Simulation summary

Si2O3(OH)2·2H2O (No. 1) | r2SCAN+rVV10 | heat of formation: -1.83 eV atom⁻¹ [expt.: H6Si2O7 (phase not stated): formation enthalpy -611.2 kcal/mol, or -1.767 eV/atom (298 K)]
RbNaFe2O4 (P21) | r2SCAN | volume per atom: 15.4 Å3/atom
MgVF6 (P-1) | r2SCAN+U | heat of formation: -3.34 eV atom⁻¹
CsFe2F7 (No. 123) | r2SCAN+U | computed bandgap energy: 3.92 eV
Cs2NaCoI6 (No. 225) | r2SCAN | mass per unit volume: 4.68 g/cc | formation energy with respect to competing phases: 112 meV atom⁻¹ | E_coh per atom: 2.50 eV atom⁻¹
Th3Ir2AuAl3 (No. 189), no spin | r2SCAN | mass per unit volume: 11.78 g/cc | E_coh per atom: 6.05 eV atom⁻¹ | electronic DOS g(EF): 0.31 per eV per atom
anticotunnite lithium sulphide | HSE06 | computed Eg^dir: 5.14 eV
manganese dibromide (No. 164), transition: Néel | r2SCAN+rVV10 fit to orders | Curie-Weiss temperature from energy mapping: -29 K [expt.: Curie-Weiss temperature -2 K (fit 70-180 K)]
HfFe5 (P6/mmm) | r2SCAN | net spin moment: 1.89 μB per atom
KC2N3 (Cm) | r2SCAN | volume per atom: 13.4 Å3/atom [expt.: KC2N3 (P21/c): volume 17.37 Å³/atom (diffraction)]
AcSn2IBr6 (P21/m) | r2SCAN+rVV10 | volume per atom: 33.3 Å3/atom
Sc2InGa (No. 47) | r2SCAN | volume per atom: 20.5 Å3/atom
NaAlSn2 (No. 122) | PBE | heat of formation: -0.10 eV atom⁻¹
SrOs2Ge2 (No. 139) | r2SCAN | mass per unit volume: 10.65 g/cc | formation energy with respect to competing phases: 82 meV atom⁻¹ | E_coh per atom: 5.42 eV atom⁻¹ | electronic DOS g(EF): 0.52 per eV per atom
ErPt2Sn (No. 194) | r2SCAN | energy released on O2 uptake: 9.86 eV per molecule | O2 mass uptake (step 1): 2.4 %
NbMnRu2 (No. 225) | PBE | net spin moment: 1.02 μB per atom